Crystal	Symmetry	System	Functional	Remark	Result	experimental value
Y4SeO2	R-3m, rhombohedral	biaxially strained by -0.5% in the (11-20) plane	r²SCAN	-	volume 19 Å^3/atom	-
Na2LiWO3Br3	R3, rhombohedral	-	GGA-PBEsol	-	volume 19 Å^3/atom	-
Ag2ZnSiO4	Pc, monoclinic	+1.6% biaxial (001) strain at constant perpendicular cell length	GGA-PBEsol	-	E(ε) − E(0) 4.129 meV per atom; mean biaxial stress (tension positive) 3.497 GPa	-
Ba2CdBi2	Cmc21	-	sX-LDA	-	calculated lowest direct bandgap 0.190 eV	-
L12 TiPd3	Pm-3m, cubic	under uniaxial strain of -1.2% in the [111] direction	GGA-PBEsol	-	average DOS within approximately ±0.2 eV of the Fermi level 0.551 states/eV per atom; average electron speed at the Fermi level 2.099 10⁵ m/s; E(ε) − E(0) 2.186 meV per atom; tension-positive uniaxial stress -3.948 GPa	-
TiBi2ScO6	R3, rhombohedral	-	r²SCAN	doubtful: a missing or small moment may come from starting with too little spin, or none	average DOS within approximately ±0.2 eV of the Fermi level 0.208 states/eV per atom	-
Nb15V	Cmmm, orthorhombic	+4.5% shear, axes [001] and [100]	r²SCAN	-	calculated energy gap 0.0 eV	-
YCO	C2/m, monoclinic	-	GGA-PBEsol	-	average distance from the Y site to its 4 nearest neighbors 2.244 Å	-
Sc2ZrCo3	P4/mmm, tetragonal	-	GGA-PBEsol	-	volume 15 Å^3/atom	-
Ti3Ta2AlC2	P3m1, trigonal	lattice parameters set to Zr3Ta2AlC2 values	LDA	-	average DOS within approximately ±0.2 eV of the Fermi level 0.900 states/eV per atom; largest local magnetic moment (spin contribution) 0.000 Bohr magnetons	-
CoNiSi2	Pmn2_1, orthorhombic	-	BEEF-vdW	-	average DOS within approximately ±0.4 eV of the Fermi level 0.419 states/eV per atom	-
Al4Zr2C5	R-3m	-	MACE-MPA-0 (machine-learned potential)	-	volume 12 Å^3/atom	Al4Zr2C5 (R3m): volume 11.86 Å³/atom (diffraction)
Zn4Hg3Se3Te4	R3m, rhombohedral	-	vdW-DF-C09	doubtful: it includes the strain energy of another functional's geometry	ΔEf -0.2 eV/atom	-
CrAuSe4	P2/m, monoclinic	FM configuration	rMS-RPBEl	-	volume 23 Å^3/atom	-
CSe2 (carbon diselenide)	P4_2/mnm, tetragonal	-	LDA	-	me* 1.12 m_e	-
WIr4Ag3	I4/mmm, tetragonal	-	HSE	-	ΔEf 0.4 eV/atom	-
Ga2BN3	Imm2, orthorhombic	10 GPa	r²SCAN	-	volume 9 Å^3/atom	-
Cu6Al	R-3	-	GGA-PBEsol	-	average DOS within approximately ±0.2 eV of the Fermi level 0.307 states/eV per atom	-
AgCuCdSiTe4	I-4, tetragonal	-	r²SCAN	-	hole conductivity effective mass (directional harmonic mean) 0.204 m_e	-
SrCu3O4	P4/mmm, tetragonal	-	GGA-PBEsol	doubtful	net magnetic moment μ 0.1 μB/atom	-
Ta2SnSe4	Imm2, orthorhombic	-	r²SCAN	-	lattice parameter a 3.456 Å; unit-cell edge length b 16.01 Å; lattice constant c 6.068 Å; calculated density 7.880 g/cm3; mean nearest-neighbour (NN) spacing 2.632 Å	-
Ba2SrO3	C2/m, monoclinic	C2 ordered phase	SevenNet-0 (machine-learned potential)	-	Hill shear modulus 33.61 GPa; Hill Young's modulus EH 86.51 GPa; maximum phonon frequency at Γ (simulation cell) 375.4 cm-1; energy relative to the Immm ordering -1.043 meV per atom; polycrystalline Poisson's ratio ν (Hill average) 0.287; polycrystalline longitudinal sound velocity 4.511 km/s	-
Sr2MgH6	P-3m1, trigonal	under uniaxial strain of +2% in the [11-20] direction, other dimensions fixed	GGA-PBEsol	doubtful	me* 0.40 m_e	-
C8H7BrO2	P-1, triclinic	biaxially strained by -1% in the (001) plane	r2SCAN+D3(BJ)	-	E(ε) − E(0) 0.122 meV per atom; mean biaxial stress (tension positive) -0.218 GPa	-
tetragonal double perovskite strontium zinc tungstate	-	-	r²SCAN	-	threshold energy for strong absorption (10 per micrometer) 3.720 eV; R(589 nm) 15.31 %; refractive index at 589 nm 2.286; extinction coefficient κ (λ = 589 nm) 0.000; refractive index at 193 nm 1.678; extinction coefficient κ (λ = 193 nm) 0.287	-
BaIrAlO6	P-31c, trigonal	-	N12	-	volume 14 Å^3/atom	-
Rb2VBr5	I4mm, tetragonal	-	WC	-	calculated energy gap 0.0 eV	-
Co3Ni7	C2/m, monoclinic	-	EAM (force field)	-	Hill shear modulus 78.72 GPa; Hill Young's modulus EH 206.1 GPa; polycrystalline Poisson's ratio ν (Hill average) 0.309; polycrystalline longitudinal sound velocity 5.661 km/s; aggregate shear-wave velocity VS 2.975 km/s; θD from the mean sound velocity 445.8 K	-
Cd2HgZnS4	P1	-	r²SCAN	-	calculated density 5.353 g/cm3; mean nearest-neighbour (NN) spacing 2.440 Å; lattice parameter a 7.782 Å; unit-cell edge length b 7.822 Å; lattice constant c 8.169 Å	-
Rb3ErV2O8	P-3m1, trigonal	-	r²SCAN	not the ground state	largest local magnetic moment (spin contribution) 2.927 Bohr magnetons	-
Cr3GaC2	P6_3/mmc, hexagonal	under uniaxial strain of +1% in the [11-20] direction	PBEsol+DMFT	-	calculated energy gap 0.0 eV	-
IrRuNiSi3	Pm, monoclinic	-	HISS	-	average DOS within approximately ±0.4 eV of the Fermi level 0.227 states/eV per atom	-